Simulation summary

r2SCAN+U run on tetragonal F8 Na1 Sr2 U1 (I4/mmm) finished: modulus of the U atomic spin moment with SO coupling = 2.47 Bohr magnetons, net spin moment μ_S from a spin-orbit calculation = 2.91 μB per formula unit
r2SCAN run on tetragonal Ga5 La2 Zn3 (P-4m2) finished: ΔH_f = -0.56 eV atom⁻¹
r2SCAN+rVV10 run on monoclinic Ag1 Sb1 Sn2 Te4 (P2/m) finished: real part of the dielectric function at 633 nm = -12, dielectric loss factor ε″ at 633 nm wavelength = 26
r2SCAN run on orthorhombic Hg2 O5 Te1 (Pna2_1) finished: cell volume per atom = 13.7 Å3/atom [measured: volume 13.42 Å³/atom (diffraction)]
r2SCAN run on cubic Fe1 H6 Sr2 (Fm-3m) finished: principal component of the electric field gradient at the strontium site = 0.00 ×10²¹ V/m², principal component of the electric field gradient at the iron site = 0.00 ×10²¹ V/m², principal component of the electric field gradient at the hydrogen site = 0.78 ×10²¹ V/m², quadrupole asymmetry parameter for hydrogen = 0.00, H quadrupolar coupling constant C_Q (absolute value) = 0.054 MHz, highest pure quadrupole resonance frequency of hydrogen = 0.040 MHz
r2SCAN run on tetragonal Co1 Hf2 Rh1 (P4/mmm) finished: Hf 5d orbital occupancy per atom = 3.0, DOS-weighted average of E − E_F over occupied Hf 5d states = -2.88 eV, Co 3d orbital occupancy per atom = 7.7, DOS-weighted average of E − E_F over occupied Co 3d states = -2.56 eV, Rh 4d orbital occupancy per atom = 8.2, DOS-weighted average of E − E_F over occupied Rh 4d states = -3.57 eV
r2SCAN run on tetragonal Ca2 Ga3 Rh4 Zn1 (P-4m2) finished: 450 nm reflectance = 55 %, 550 nm reflectance = 58 %, 633 nm reflectance = 61 %, 650 nm reflectance = 62 %
r2SCAN run on monoclinic Cu2 Pa3 Si4 (C2/m) finished: net magnetic moment μ = 0.18 μB/atom
r2SCAN run on double perovskite Gd2MgIrO6 finished: ratio of bulk modulus to shear modulus = 2.50, speed of longitudinal sound waves = 5.56 km/s, sound velocity v_T (shear mode) = 2.84 km/s, Debye velocity = 3.18 km/s, θ_Debye = 417 K, minimum lattice contribution to the thermal conductivity = 1.2 W m-1 K-1
r2SCAN run on cubic Ga1 Pt1 Si1 (F-43m) finished: unscreened Drude ħω_p = 7.27 eV, lowest plasmon energy ħω_pl = 17.01 eV, plasmonic figure of merit −ε′/ε″ at 633 nm = 0.63, absorptance averaged over the solar spectrum in the opaque limit = 34 %, visible light transmission (VLT) through a 10 nm film = 43 %, mean imaginary dielectric constant ε₂ due to interband transitions at wavelengths of 800 to 2500 nm = 15
r2SCAN run on Pt6AuZn (P4/mmm) finished: bulk modulus B_0 = 237 GPa
r2SCAN shifted to the HSE06 gap run on K2PtS2 (Immm) finished: theoretical energy difference ΔE (absorption onset minus band gap) = 0.89 eV, photon energy hν at the 10 per micron onset of direct absorption = 3.65 eV, absorption coefficient at 589 nm from direct transitions = 0.00 per μm, photovoltaic efficiency limit of a 0.5 μm film from direct optical transitions = 2.2 %
r2SCAN+rVV10 run on triclinic Cl8 Cu2 K1 V1 (P-1) finished: principal component of the electric field gradient at the potassium site = -1.45 ×10²¹ V/m², quadrupole asymmetry parameter for potassium = 0.33, K quadrupolar coupling constant C_Q (absolute value) = 2.12 MHz, highest pure quadrupole resonance frequency of potassium = 1.08 MHz, principal component of the electric field gradient at the copper site = -7.61 ×10²¹ V/m², quadrupole asymmetry parameter for copper = 0.27
r2SCAN+U run on rhombohedral Ag2 Ce1 Cl6 Cs1 (R-3) finished: principal component of the electric field gradient at the cesium site = -7.09 ×10²¹ V/m², quadrupole asymmetry parameter for cesium = 0.00, Cs quadrupolar coupling constant C_Q (absolute value) = 0.588 MHz, highest pure quadrupole resonance frequency of cesium = 0.126 MHz, principal component of the electric field gradient at the silver site = 0.51 ×10²¹ V/m², quadrupole asymmetry parameter for silver = 0.00
r2SCAN run on hexagonal Al1 As2 Ti6 (P-62m) finished: Ti 3d orbital occupancy per atom = 3.0, DOS-weighted average of E − E_F over occupied Ti 3d states = -1.42 eV, Al 3p orbital occupancy per atom = 2.6, DOS-weighted average of E − E_F over occupied Al 3p states = -2.12 eV, As 4s orbital occupancy per atom = 1.5, DOS-weighted average of E − E_F over occupied As 4s states = -11.92 eV
r2SCAN run on tetragonal Hf3 Ru2 Zr1 (P4/mmm) finished: mean imaginary dielectric constant ε₂ due to interband transitions at wavelengths of 800 to 2500 nm = 35
r2SCAN+rVV10 run on monoclinic Cd2 Cs2 Se1 Te2 (C2/m) finished: energy above hull (E_hull) = 25 meV/atom, atomization energy per atom = 2.69 eV atom⁻¹, D_calc = 5.12 g/cc, formation energy E_f calculated with spin–orbit coupling (SOC) = -0.980 eV atom⁻¹
r2SCAN run on hexagonal B1 Ba1 F2 In1 O3 (P6_3/m) finished: cell volume per atom = 13.3 Å3/atom
r2SCAN+rVV10 run on monoclinic Cs2 Na1 S4 V1 (P2_1/m) finished: mean net atomic charge of Cs from Bader analysis = 0.82 e, mean net atomic charge of Na from Bader analysis = 0.86 e, mean net atomic charge of V from Bader analysis = 1.63 e, mean net atomic charge of S from Bader analysis = -1.03 e
r2SCAN run on monoclinic Ni1 Pd1 Sc3 (P2_1/m) finished: product of resistivity and electron mean free path along the least favourable axis = 29.7 ×10⁻¹⁶ Ω m²
r2SCAN run on Ca2RhAu (P4/mmm) finished: plasma frequency = 4.20 eV, Fermi velocity v_F (rms) = 7.55 ×10⁵ m/s, figure of merit ρ_0λ = 22.5 ×10⁻¹⁶ Ω m², ω_p,min = 3.98 eV, Drude plasma energy (maximum over directions) = 4.61 eV, ρλ product along the best axis = 21.4 ×10⁻¹⁶ Ω m²
r2SCAN run on monoclinic F7 Hg3 Rb1 (C2/m) finished: cell volume per atom = 16.4 Å3/atom
r2SCAN run on rhombohedral Al8 In1 La3 (R3m) finished: D_calc = 4.73 g/cc
r2SCAN run on tetragonal La2 N2 S2 Zr1 (I4/mmm) finished: mean net atomic charge of La from Bader analysis = 1.94 e, mean net atomic charge of Zr from Bader analysis = 2.30 e, mean net atomic charge of N from Bader analysis = -1.77 e, mean net atomic charge of S from Bader analysis = -1.32 e
r2SCAN run on Zr2Ni2Si3 (Cmcm) finished: real part of the dielectric function at 633 nm = 3.7, dielectric loss factor ε″ at 633 nm wavelength = 23
r2SCAN run on hexagonal Fe1 Ni6 Rh1 (P-6m2) finished: unscreened Drude ħω_p = 5.33 eV, minimum principal-axis bare plasma energy ħω_p,min = 5.18 eV, plasmonic figure of merit −ε′/ε″ at 633 nm = 0.37, absorptance averaged over the solar spectrum in the opaque limit = 30 %, visible light transmission (VLT) through a 10 nm film = 14 %, width of the energy range where the principal components of Re ε differ in sign = 0.00 eV
HSE06 run on tetragonal B1 Cu1 Hg2 Se4 (I-4) finished: theoretical bandgap energy = 0.71 eV
r2SCAN run on orthorhombic Bi2 Ga2 Zr5 (Cmce) finished: orbital-resolved DOS at E_F for Zr 4d (eV⁻¹ per Zr atom) = 1.08, orbital-resolved DOS at E_F for Ga 4s (eV⁻¹ per Ga atom) = 0.008, orbital-resolved DOS at E_F for Ga 4p (eV⁻¹ per Ga atom) = 0.11, orbital-resolved DOS at E_F for Bi 6s (eV⁻¹ per Bi atom) = 0.013, orbital-resolved DOS at E_F for Bi 6p (eV⁻¹ per Bi atom) = 0.14
r2SCAN with spin–orbit coupling run on monoclinic Ce1 Rb2 S4 Sr1 (P2/m) finished: SOC-induced valence-band spin splitting = 0.00 meV, coefficient α of the SOC-induced valence-band spin splitting = 0.00 eV Å, conduction-band spin splitting = 0.00 meV, conduction-band spin-splitting coefficient α = 0.00 eV Å
r2SCAN run on Al2(AsO4)(OH)3 (C2/m) finished: ΔH_f = -2.03 eV atom⁻¹
r2SCAN run on orthorhombic Pt1 Y1 Zn2 (Cmcm) finished: colour parameter L* = 80, CIELAB a* = 1, CIE 1976 b* coordinate = 5, C*_ab = 5
r2SCAN run on polar Dion–Jacobson phase CsNdNb2O7 finished: elastic constant C11 = 90.3 GPa, elastic constant C12 = 47.4 GPa, elastic constant C13 = 42.3 GPa, elastic constant C22 = 168 GPa, elastic constant C23 = 56.7 GPa, elastic constant C33 = 155 GPa